First-principles data

a Pourbaix diagram (r2SCAN+U, with tabulated energies of ions and oxides) predicts that layered LiFeO2 in R-3m (pH: 14) has an energy above the Pourbaix hull at pH = 14 and E = 1.23 V of 0.12 eV atom⁻¹, a fraction of non-O, non-H atoms dissolved or released as gas at pH 14 and 1.23 V of 50 % and a PBR based on oxygen-containing solid products (pH 14, 1.23 V) of 0.7.